Simulation summary

formula; space group; system; functional; remark; result; measured
BaRh2Si2(010); P2_1/c; 10.0 Å film; HSE06; -; density of states within about 0.2 eV of the Fermi energy 0.331 states/eV per atom; -
Nb3S4; P-3m1; Mo substituting for Nb (site 1 of 2), 1 in 12; HSE06+D3(BJ); -; density of states within about 0.4 eV of the Fermi energy 0.255 states/eV per atom; -
Y2S3; Pnma; -; PBEsol; -; heat of formation -2.19 eV atom⁻¹; Y2S3 (P21/m): formation enthalpy -2.446 eV/atom (298 K)
RhCo; P4/mmm; (101) surface, 10.5 Å film; BEEF-vdW; -; "density of states within about 0.2 eV of the Fermi energy 1.426 states/eV per atom; spin polarization ratio near the Fermi energy -41.22 %; maximum local spin moment 1.997 μB"; -
NiCu2Ru6; Immm; -; PBEsol+DMFT; -; theoretical energy gap 0.00 eV; -
ordered Cs2PbCl2I1.5Br0.5; Amm2; -; LAK; doubtful: it includes the strain energy of another functional's geometry; heat of formation -1.82 eV atom⁻¹; -
ZrCuAl; P-62m; -; r2SCAN+D3(BJ)-ATM; -; density of states within about 0.2 eV of the Fermi energy 0.368 states/eV per atom; -
TaAgS2; P63/mmc; neutral Ta vacancy, 32-atom cell; mBEEF; doubtful: the moment doesn't fit the electron count, so bands are partly filled on this k-mesh; "total spin magnetic moment of the cell 0.752 μB; maximum local spin moment 0.112 μB"; -
ordered CaZnSi0.5Ge0.5; P-6m2; -; HSE06; -; density of states within about 0.2 eV of the Fermi energy 0.131 states/eV per atom; -
LaIrCoSi2; I-4m2; -; r2SCAN; -; density of states within about 0.4 eV of the Fermi energy 0.488 states/eV per atom; -
Sr2RuPt3Ge4; P-4m2; neutral Sr-on-Pt antisite defect (5-fold site), 30-atom cell; r2SCAN; -; density of states within about 0.4 eV of the Fermi energy 0.375 states/eV per atom; -
hP12-WB2; P63/mmc; -; r2SCAN; -; "a-axis length 3.012 Å; lattice parameter c 13.95 Å"; a = 2.984, c = 13.886 Å (polycrystal, powder XRD)
W2Cr(001); I4/mmm; 13.7 Å film; PBEsol; -; WF 4.34 eV; -
Fe6CoGe; P4/mmm; -; PBEsol+DMFT; -; "largest lasting magnetic moment of any d shell in the paramagnetic regime 2.300 μB; largest instantaneous d-electron local moment 2.592 μB"; -
pyrochlore Y2V2O7; -; -; r2SCAN+D3(BJ); -; "density of states within about 0.4 eV of the Fermi energy 0.230 states/eV per atom; spin polarization ratio near the Fermi energy 99.96 %; maximum local spin moment 0.895 μB"; -
VSn2NbS8; P2/m; Cl on the S site (site 2 of 4), 1 in 16; PBEsol+DMFT; -; "largest lasting magnetic moment of any d shell in the paramagnetic regime 2.105 μB; largest instantaneous d-electron local moment 2.484 μB"; -
Ba9In4N; P-1; Bi substituting for In, 1 in 8; PBEsol; -; density of states within about 0.4 eV of the Fermi energy 0.922 states/eV per atom; -
perovskite YGaO3; Pnma; (100) surface, 11.1 Å film; r2SCAN; -; conduction band minimum below the vacuum level 3.11 eV; -
In2SiS3; P-1; -; HISS; -; conduction-band effective mass 0.43 m_0; -
LaZrSbO6; P312; N on the O site, 16.7% N; TASK; doubtful; theoretical largest eigenvalue gap in the neighborhood of the Fermi level 1.955 eV; -
In2SSe2; C2/m; sheet, 2 layers; LDA; -; cleavage energy 0.16 J/m^2; -
CuIn2Se3Cl; P1; neutral In vacancy (site 2 of 2), 35-atom cell; r2SCAN; -; "total spin magnetic moment of the cell 1 μB; maximum local spin moment 0.269 μB"; -
Sc2Rh4Pt2B(101); I4/mmm; 13.8 Å film; PBEsol; -; WF 4.96 eV; -
rock-salt HfB; Fm-3m; -; MACE-MPA-0 (machine-learned potential); -; atomic volume 14.3 Å3/atom; -
HfCrAlC; P-6m2; neutral Hf vacancy, 32-atom cell; PBEsol+DMFT; -; "largest lasting magnetic moment of any d shell in the paramagnetic regime 1.759 μB; largest instantaneous d-electron local moment 2.488 μB"; -
ordered Sr0.75Ca0.25S; Cmmm; -; HSE06; -; heat of formation -2.29 eV atom⁻¹; -
RuPd3Si4; Pm; -; r2SCAN; -; "ρ_calc 7.712 g/cm^3; average nearest-neighbour interatomic distance 2.426 Å; a-axis length 5.653 Å; unit-cell parameter b 3.201 Å; lattice parameter c 6.339 Å; lattice parameter β (conventional cell) 90.08 °"; -
GaB2P3; Cm; neutral O interstitial defect, 24-atom cell, from the pure elements; PBEsol; -; formation enthalpy -1.74 eV; -
Mn5Si3-type Zr5Si3; -; -; HSE12s+SOC; -; density of states within about 0.4 eV of the Fermi energy 0.395 states/eV per atom; -
ordered Hf0.75Zr0.25InN2; I4mm; -; BEEF-vdW; doubtful: it includes the strain energy of another functional's geometry; excess enthalpy over a mechanical mixture of P4/nmm HfInN2 and P4/nmm ZrInN2 -1.014 meV atom⁻¹; -
cubic BaFeO3; -; -; r2SCAN; -; "density of states within about 0.4 eV of the Fermi energy 0.169 states/eV per atom; maximum local spin moment 3.404 μB"; -
Hf5Mn4Ga; P4/mmm; -; HSE06; -; net magnetization 0.69 μB/atom; -